First-principles data

Q: What does r2SCAN+D3(BJ) give for an isolated sheet of alpha-stannous oxide (P4/nmm) (N = 2 layers)?
A: The electron affinity is 3.45 eV.
In experiments on SnO (P4/nmm), the electron affinity is 3.8 eV (printed film about 4 nm thick, UPS).

Q: What does HSE06@PBE give for an isolated sheet of α-germanium monoselenide (Pnma) (N = 4 layers)?
A: The electron affinity is 3.52 eV.
Measurements on GeSe (Pnma) find an electron affinity of 4.27 eV (ionisation energy less the band gap).

Task: estimate the PBE result for the (110) surface of zinc-blende InP (F-43m) (6.3 Å film).
Answer: electron affinity 4.48 eV
When it is measured, the electron affinity is 4.38 eV (single crystal, (110) face, photoelectric threshold minus gap).

Task: estimate the HSE06@PBE result for a (110)-oriented surface of zinc-blende ZnTe (13.1 Å thin film).
Answer: electron affinity 3.36 eV
Experiment gives ZnTe (F-43m) an electron affinity of 3.5 eV (300 K).

Q: What does r²SCAN give for a (110)-oriented surface of B3 aluminum antimonide (13.2 Å thin film)?
A: The electron affinity is 4.13 eV.
In the lab, it shows an electron affinity of 3.6 eV ((110) face, photoelectric threshold minus the band gap).

Task: estimate the PBEsol+D3(BJ) result for an isolated sheet of 2H-tin(IV) sulfide (N = 4 layers).
Answer: electron affinity 5.30 eV
Measurements on SnS2 (P-3m1) find an electron affinity of 4.16 eV (single crystal, 300 K, slight surface contamination, possible band bending, XPS and IPES).

Task: estimate the PBE+D3(BJ) result for a sheet of rhombohedral Bi2Se3 (R-3m) (3 layers).
Answer: electron affinity 5.09 eV

Q: What does PBEsol give for the (010) surface of In3P2Sb (Imm2) (12.9 Å film)?
A: The electron affinity is 4.14 eV.

Task: estimate the PBE result for the (10-10) surface of wurtzite CdSe (P63mc) (7.5 Å film).
Answer: electron affinity 4.29 eV
In experiments on CdSe (P63mc), the electron affinity is 4.95 eV (approximate value).

Task: estimate the PBEsol result for a (110)-oriented surface of diamond-cubic germanium (hydrogen-terminated film, 8.0 Å thick).
Answer: electron affinity 3.52 eV

Q: What does PBE give for a (110)-oriented surface of silicon dioxide (SiO₂) (I4̄) (6.3 Å thin film)?
A: The electron affinity is 4.71 eV.
In experiments on SiO2 (amorphous), the electron affinity is 0.9 eV (298 K).

Task: estimate the HSE06@PBE result for a sheet of BN (P-6m2) (1 layer).
Answer: electron affinity 0.99 eV
Experiment gives BN (cubic, F-43m) an electron affinity of -0.3 eV.